rigid-ion Morse (force field) predicts that Sn2GeSiO8 (Pmmm) (+1.6% uniaxial strain along [100]) has a volume of 11 Å³/atom.
MACE-MPA-0 (machine-learned potential) gives Fe5MnSe6 (P-3m1, trigonal) (biaxially strained by +1.2% in the (0001) plane) a volume of 17 Å³/atom.
DFT (PBE) predicts that HfGe2SiO8 (Pmmm, orthorhombic) has a volume of 10 Å³/atom.
PBE+U gives FeZnAg2F7 (Ima2, orthorhombic) a volume of 14 Å³/atom.
DFT (PBE) gives CaMnN2 (P63/mmc) (spins alternating (0001) planes) a volume of 11 Å³/atom.
PET-MAD-S 1.6 (machine-learned potential) predicts that GaIn3P2As2 (Cm, monoclinic) (biaxially strained by -1% in the (001) plane) has a volume of 25 Å³/atom.
DFT (r2SCAN) gives NbTaLi2O6 (R-3, rhombohedral) a volume of 11 Å³/atom.
WC gives bcc W a volume of 16 Å³/atom. In the lab, it shows a volume of 15.85 Å³/atom (diffraction).